Computed values

Task: estimate the mBEEF result for Y<sub>2</sub>HoO<sub>4</sub>I in P4/mmm, No. 123.
Answer: total magnetic moment per atom 0.50 Bohr magnetons per atom

Q: What does SevenNet-0 (machine-learned potential) give for L12 Al<sub>3</sub>U (remark: not the ground state)?
A: The lowest zone-center optical phonon frequency (negative if imaginary) is 126.0 1/cm.

When unstrained CrCuO2 (P63/mmc) is measured, the volume is 10.92 Å³/atom (diffraction).
Task: estimate the PBEsol result for CrCuO<sub>2</sub> in P6<sub>3</sub>/mmc, No. 194 ((0001)-plane biaxial strain: +0.75%).
Answer: mean atomic volume 10.9 Å3/atom

Task: estimate the PBEsol result for ZrPdF<sub>6</sub> in R-3, No. 148 (at 3 GPa).
Answer: mean atomic volume 13.5 Å3/atom

Q: What does HSE06 give for Ti<sub>2</sub>Ge in I4/mcm, No. 140?
A: The DOS near E<sub>F</sub> (about ±0.2 eV) is 0.373 states/eV per atom.

Task: estimate the HSEsol result for ZnLiNaO<sub>2</sub> in P3m1, No. 156 (-2.4% uniaxial deformation along [0001]).
Answer: calculated minimum vertical band gap 3.312 eV and hole effective mass (harmonic mean over directions) 1.116 m₀

Q: What does r²SCAN give for InAg<sub>2</sub>AuSc<sub>4</sub> in R-3m, No. 166?
A: The ΔH<sub>f</sub> is -0.53 eV atom⁻¹.

Task: estimate the SG4 result for Sb2Ga3As5 in Imm2.
Answer: electron band mass 0.15 m₀